DFT results

| Compound | Space group | Case | Method | Remark | top zone-centre optical mode [1/cm] | experimental value |
|---|---|---|---|---|---|---|
| HgTe | P3221 | +1.2% shear strain between [11-20] and [0001] | MACE-MPA-0 (machine-learned potential) | without LO-TO splitting | 166 | HgTe (zinc blende, F-43m): highest zone-centre phonon 116 cm⁻¹ (film, 1.5 K, resonant Raman scattering) |
| KHSe | R3m, no. 160 | - | r2SCAN | without LO-TO splitting | 2376 | - |
| Li2CaSiS4 | I-42m, no. 121 | - | PBEsol | without LO-TO splitting | 514 | - |
| TiIr4Al3 | I4/mmm, no. 139 | - | PBEsol | without LO-TO splitting | 412 | - |
| Sc4P3Se | Pm-3m, no. 221 | - | HSE06 | without LO-TO splitting | 318 | - |
| NbTaCr | Imma, no. 74 | - | HSE06 | without LO-TO splitting | 342 | - |
| NbSn2 | I4/mcm, no. 140 | - | r2SCAN | without LO-TO splitting | 233 | - |
| K5CuO2Te | P4/mmm, no. 123 | - | PBEsol | without LO-TO splitting | 627 | - |
| GaAl2P3 | Imm2, no. 44 | at 4 gigapascals | r2SCAN | without LO-TO splitting | 473 | - |
| FeCo2Pt | P4/mmm, no. 123 | - | HISS | doubtful: it relaxed to a cell whose proportions differ from the given one's by over 8%; without LO-TO splitting | 266 | - |
| VRh | P2/m | +2% biaxial strain in the (001) plane, other dimensions held | HSE06 | without LO-TO splitting | 287 | - |
| TiPt2 | I4/mmm, no. 139 | - | PBEsol | without LO-TO splitting | 192 | - |
| Na2CaPbBr6 | R3, no. 146 | - | HSE06 | without LO-TO splitting | 180 | - |
| CuAlSn2O6 | R3 | - | PBEsol | without LO-TO splitting | 639 | - |
| BaSb2Al2O7 | R32, no. 155 | - | r2SCAN | without LO-TO splitting | 995 | - |
| ScZr4Al | Cmmm | - | r2SCAN | without LO-TO splitting | 235 | - |